Q: What does HSE give for La2FeGaC (space group P4/mmm) (remark: doubtful)?
A: The lowest zone-center optical phonon frequency (negative if imaginary) is 46.32 cm^-1.

Task: estimate the r²SCAN result for SrSn2Te3 (space group P-3m1).
Answer: incompressibility 40 GPa

Q: What does SCAN give for GaSe2 (space group P1) (remark: doubtful)?
A: The hole effective mass (harmonic mean over directions) is 1.203 m₀.

Task: estimate the HSE result for niobium dicarbide (space group P6/mmm).
Answer: V/N 8.8 Å³ per atom

Q: What does r2SCAN+rVV10 give for LuScTa2N4O2 (space group Fmm2) (remark: doubtful: it includes the strain energy of another functional's geometry)?
A: The E_f is -2.08 eV/atom.

Q: What does OFR2 give for Si3Ge2Sn (space group I-4m2)?
A: The E_f is 0.06 eV/atom.

Task: estimate the GGA-PBEsol result for Fe2B3 (space group Cmcm).
Answer: longitudinal sound velocity v_l (polycrystalline) 8.435 km/s, transverse acoustic velocity v_T in polycrystalline form 4.476 km/s and θ_D^el 764.4 K

Q: What does GGA-PBEsol give for MoWTiHf2N5 (space group Imm2)?
A: The theoretical E_g is 0.00 eV.

Q: What does B3PW91 give for Ga3AlPAs3 (space group P3m1) (under biaxial strain of +1% in the (10-10) plane)?
A: The theoretical E_g is 1.98 eV.

Q: What does r²SCAN give for Pb2ZnHgTe4 (space group P2/m) (at 6 GPa)?
A: The lattice parameter a is 7.367 Å, the length of lattice vector b is 4.239 Å, the lattice parameter c is 7.413 Å, the calculated density is 9.055 g/cm3, the mean NN distance is 2.933 Å and the shortest Hg–neighbor distance in the first coordination shell is 2.949 Å.

Q: What does MACE-MPA-0 (machine-learned potential) give for TiMo5Ir2 (space group P-4m2)?
A: The elastic modulus C44 is 49.00 GPa, the ν (Hill average) is 0.372, the longitudinal sound velocity v_l (polycrystalline) is 5.114 km/s, the transverse acoustic velocity v_T in polycrystalline form is 2.310 km/s and the θ_D^el is 313.2 K.

Task: estimate the GW (G0W0@PBE) result for ordered GeS0.5Se0.5 (space group Pmn21) (under biaxial strain of -0.8% in the (010) plane).
Answer: theoretical lowest direct bandgap 1.303 eV
Measurements on unstrained GeS0.5Se0.5 (alloy, Pnma) find a smallest direct gap of 1.38 eV (polarised absorption and photoreflectance).

Task: estimate the PET-MAD-S 1.6 (machine-learned potential) result for K2CaSnSe4 (space group P2/m).
Answer: V/N 28.7 Å³ per atom

Task: estimate the PET-OMat-S (machine-learned potential) result for Hg3Zn4S3Te4 (space group R3m).
Answer: elastic modulus C44 16.71 GPa, ν (Hill average) 0.324, longitudinal sound velocity v_l (polycrystalline) 3.255 km/s, transverse acoustic velocity v_T in polycrystalline form 1.660 km/s and θ_D^el 181.7 K

Task: estimate the PBEsol+DMFT result for Ti2V2CN3 (space group Cmmm).
Answer: largest lasting magnetic moment of any d shell in the paramagnetic regime 0.396 Bohr magnetons, maximum instantaneous local moment of a d shell 1.800 Bohr magnetons and quasiparticle mass renormalization 1.460

Task: estimate the DFT-LDA result for BaHfSb2O8 (space group C2/m) ((001) biaxial strain, ε_∥ = +1.5%, ε_⊥ = 0) (remark: doubtful).
Answer: hole effective mass (harmonic mean over directions) 3.545 m₀